DFT results

Crystal	Symmetry	System	Theory	Result	experimental value
rock-salt PbTe	-	Sb_Te defect, 1/16 substitution	PBEsol	a-axis lattice constant 6.411 Å; average bond length at the dopant site (6 nearest neighbors) 3.135 Å; relative change in mean atomic volume -0.989 %	-
tetragonal Al2Cl5F	I4/mmm	-	PBEsol	atomic volume 22.2 Å³ per atom	-
orthorhombic PtTaSi2	Pmn21	-	PET-OMat-S (machine-learned potential)	atomic volume 16.0 Å³ per atom	-
trigonal Sn2SSeTe2	P3m1	I_Te defect (site 1 of 2), 1/8 substitution	PBE+D3(BJ)	a-axis lattice constant 3.944 Å; length of lattice vector c 12.32 Å; average bond length at the dopant site (3 nearest neighbors) 3.103 Å; relative change in mean atomic volume 1.298 %	-
rhombohedral Sc2O3	R-3c	-	r2SCAN	G_VRH 89.36 GPa; Hill-averaged Young's modulus 231.7 GPa; C11 333.9 GPa; C12 159.7 GPa; C13 118.9 GPa; C33 265.4 GPa	Sc2O3 (Ia-3): shear modulus = 90.5 GPa (on a polycrystal), Young's modulus = 221 GPa
monoclinic Ga3AsSbP	Cm	-	MACE-MPA-0+D3(BJ) (machine-learned potential)	K0 70 GPa	-
InGaSbAs	R3m	(11-20) surface, 8.6 Å film	SevenNet-0 (machine-learned potential)	surface energy 0.38 J/m²	-
NiPtSi2	-	slab model of the (010) surface, ~12 Å thick, indexed on the ordered crystal's axes, outermost Pt replaced by Ir	PBE	work function Φ 4.77 eV	-
rhombohedral Cs2O	R-3m	-	PBE	a-axis lattice constant 4.249 Å; ρ_calc 3.944 g cm⁻³; average nearest-neighbour interatomic distance 2.884 Å; minimum atomic pair distance r_min 2.884 Å	a = 4.256, c = 18.99 Å (anti-CdCl2 type, single crystal, single-crystal X-ray diffraction), density = 4.6 g/cm³ (anti-CdCl2 type, powder, directly observed, not X-ray density)
K2CdZnBi2	P-6m2	(11-20) surface, 7.2 Å film	r2SCAN	surface energy 0.36 J/m²	-
orthorhombic Ta3CN2 (010)	Amm2	13.8 Å thick layer	r2SCAN	work function Φ 4.50 eV	-
rutile-type SiO2 (001)	-	4.0 Å thick layer	HSE06@PBE	E_vac − E_VBM 8.42 eV	SiO2 (amorphous): ionisation energy = 9.4 eV
hexagonal MgNa6O4	P63mc	V_O^× defect (6-fold site), 44-atom host supercell	LDA	computed width of the largest electronic gap close to EF 1.058 eV; computed gap between the highest occupied and lowest unoccupied levels 0.353 eV	-
scheelite-type ZrSiO4	-	-	HSE06	computed minimum direct band gap 6.042 eV	-
YGaO3	C2/m	(001) surface, 12.0 Å film	HSE06@PBE	CBM depth below vacuum 4.33 eV	-
NbSe2	P63/mmc	sheet, 3 layers	rSCAN	computed VBM–CBM gap 0.00 eV	bulk NbSe2 (P-6m2): band gap = 0 eV (a metal, no gap)
monoclinic AlScYN3	C2/m	V_Sc^× defect (site 1 of 2), 36 atoms per supercell, pure elements as reference	MACE-MPA-0 (machine-learned potential)	defect formation enthalpy ΔHf 6.21 eV	-
orthorhombic FeCo (100)	Cmmm	5.6 Å thick layer	EAM (force field)	surface energy 2.00 J/m²	-
hexagonal MoW2C3	P-6m2	B_C defect (next to 6 W), 1/12 substitution	PBE	average DOS within approximately ±0.4 eV of the Fermi level 0.238 states/eV per atom	-
Ru2PtNi	C2/m	(010) surface, 5.4 Å film	r2SCAN+rVV10	computed VBM–CBM gap 0.00 eV	-
tetragonal CuAg (001)	P4/nmm	21.5 Å thick layer	PET-OMat-S (machine-learned potential)	surface energy 0.87 J/m²	-
orthorhombic Mo2W (001)	Fmmm	20.0 Å thick layer	PBE	work function Φ 4.15 eV	-
tetragonal MoWN	I-4m2	Mo_W^× defect, 30-atom host supercell	PBEsol	average DOS within approximately ±0.4 eV of the Fermi level 0.615 states/eV per atom	-
rhombohedral perovskite AlLaO3	-	Fe_Al defect, 1/8 substitution	PBE	cell spin magnetic moment 5 Bohr magnetons; largest on-site spin moment 4.112 Bohr magnetons	-